Simulation summary

trigonal InB2Sb3 (P3m1, trigonal), 1.5 GPa / PET-MAD-S 1.6 (machine-learned potential) / atomic volume: 22 Å³/atom
tetragonal Pb5SSeTe3 (I4mm, tetragonal), +0.8% [001] uniaxial strain / DFT-PBE / a-axis length: 4.531 angstrom / cell length c: 32.20 angstrom / mass density: 7.684 g/cm³ / average nearest-neighbour interatomic distance: 3.057 angstrom / minimum first-shell coordination distance d_min of Se: 2.936 angstrom / distance from Se to its farthest first-shell neighbor: 3.364 angstrom
orthorhombic TaHf2NbGe4 (Pmmm, orthorhombic), +2.4% (001) biaxial strain / PET-MAD-S 1.6 (machine-learned potential) / atomic volume: 18 Å³/atom
tetragonal SiIn (I-4m2, tetragonal) / PBE+D3(BJ) (remark: doubtful: it includes the strain energy of another functional's geometry) / heat of formation: 0.4 eV per atom
trigonal Hf4SSe6Te (P3m1, trigonal), -3% [1-100] uniaxial strain / PBE+D3(BJ) / electronic density of states near the Fermi level (within about 0.4 eV): 0.161 states/eV per atom / E_strain: 7.593 meV/atom / uniaxial normal stress (compression negative): -3.343 GPa
trigonal HfZr2VS8 (P3m1, trigonal) / LAK / max. atomic spin moment m_s: 1.359 μ_B
tetragonal Ge2SiN4 (I-42d, tetragonal), -1% (001) biaxial strain / DFT (LDA) / calculated band-gap energy: 2.8 eV
WSe2, sheet / DFT-r2SCAN (remark: without LO-TO splitting) / top zone-centre optical mode: 307 1/cm
hexagonal Ga4N3P (P-6m2, hexagonal) / PBE+D3(BJ) / heat of formation: 0.3 eV per atom
Ca2TiRuO6 (I4/m) / DFT-r2SCAN / atomic volume: 11 Å³/atom
tetragonal HgInGaTe4 (I-4, tetragonal) / HSE06@PBE / calculated E_g (direct): 1.177 eV
monoclinic ordered Cs0.8K0.2F (C2/m, monoclinic) / DFT-PBEsol / Debye temperature (elastic): 199.1 K
tetragonal HfZrGe2O8 (I-4, tetragonal), -1% (001) biaxial strain / DFT-r2SCAN / E_strain: 3.545 meV/atom / mean in-plane stress σ_∥ (positive = tensile): -5.128 GPa
alpha-tin (Fd-3m, cubic) / GFN1-xTB (tight binding) / atomic volume: 34 Å³/atom [experiment: volume 34.19 Å³/atom (diffraction)]
monoclinic FeCo2NiB2 (Cm, monoclinic), -1% (010) biaxial strain / DFT-PBEsol / atomic volume: 8 Å³/atom
orthorhombic W2O3Se3 (Cmm2, orthorhombic), 1 GPa / PBE+D3(BJ) / atomic volume: 24 Å³/atom
KO3Cl phase II / DFT-PBEsol / heat of formation: -0.8 eV per atom [experiment: KO3Cl (P21/m): formation enthalpy -397.9 kJ/mol (298 K)]
alpha-silver orthovanadate / DFT-r2SCAN / total (electronic + ionic) dielectric constant: 10 [experiment: static permittivity 13 (polycrystal, 92% dense, 298 K, AC impedance spectroscopy)]
rock-salt InN (Fm-3m), +1.6% uniaxial strain along [001], other dimensions held / DFT-PBEsol / E_strain: 2.945 meV/atom / uniaxial normal stress (compression negative): 4.333 GPa
cubic perovskite cesium calcium fluoride (Pm-3m, cubic), +3.38% shear, axes [110] and [001] / DFT-PBEsol (remark: without LO-TO splitting) / top zone-centre optical mode: 370 1/cm
orthorhombic Mg2CdO3 (Immm, orthorhombic), -3% (001) biaxial strain / optB88-vdW / orientationally averaged effective hole mass (harmonic average): 1.348 mₑ / E_strain: 19.74 meV/atom / mean in-plane stress σ_∥ (positive = tensile): -9.782 GPa
ScIrSi3 (I4mm) / MACE-MPA-0 (machine-learned potential) / elastic stiffness coefficient c44: 45.87 GPa / Poisson's ratio (Voigt–Reuss–Hill average): 0.368 / v_L (polycrystal): 5.348 km/s / aggregate shear-wave velocity V_S: 2.443 km/s / Debye temperature (elastic): 323.7 K
GeBiSbTe4, 2D sheet / PBE0@PBE / calculated band-gap energy: 1.3 eV
Sc2TaBiO8 (I-4) / r2SCAN+rVV10 / conduction-band effective mass: 1.26 mₑ
tetragonal calcium copper oxychloride (Ca2CuO2Cl2) (I4/mmm, tetragonal), (001) in-plane biaxial strain of +2.4%, no out-of-plane cell relaxation / PBE+D4 / calculated band-gap energy: 0.0 eV [experiment: unstrained Ca2CuO2Cl2 (I4/mmm): band gap 2.0 eV (single crystal, 77 K, scanning tunnelling spectroscopy)]
Mg4ZrSnO8 (P2/m) / DFT-r2SCAN (remark: doubtful) / orientationally averaged effective hole mass (harmonic average): 2.418 mₑ
VWN2 (Pmm2), -1.6% uniaxial strain along [001] / DFT-PBE / electronic density of states near the Fermi level (within about 0.2 eV): 0.482 states/eV per atom / ⟨v_F⟩: 3.895 10⁵ m/s / E_strain: 4.624 meV/atom / uniaxial normal stress (compression negative): -9.534 GPa
HfZr3Si4 (Pmmn) / optB88-vdW / electronic density of states near the Fermi level (within about 0.4 eV): 0.458 states/eV per atom
BiNiO3 (R3c) / DFT-PBEsol / a-axis length: 5.424 angstrom / cell length c: 13.07 angstrom / mass density: 9.444 g/cm³ / average nearest-neighbour interatomic distance: 2.020 angstrom
tetragonal CaSrSn2O6 (P4/mmm, tetragonal) / SevenNet-0 (machine-learned potential) / lowest zone-centre optic mode frequency (negative when imaginary): -121.8 1/cm
In2ClBr, sheet, +2% biaxial strain in its plane / WC / orientationally averaged effective hole mass (harmonic average): 0.621 mₑ
orthorhombic VNbN2 (Pmm2, orthorhombic) / PET-OMAD-S (machine-learned potential) / lowest zone-centre optic mode frequency (negative when imaginary): 252.8 1/cm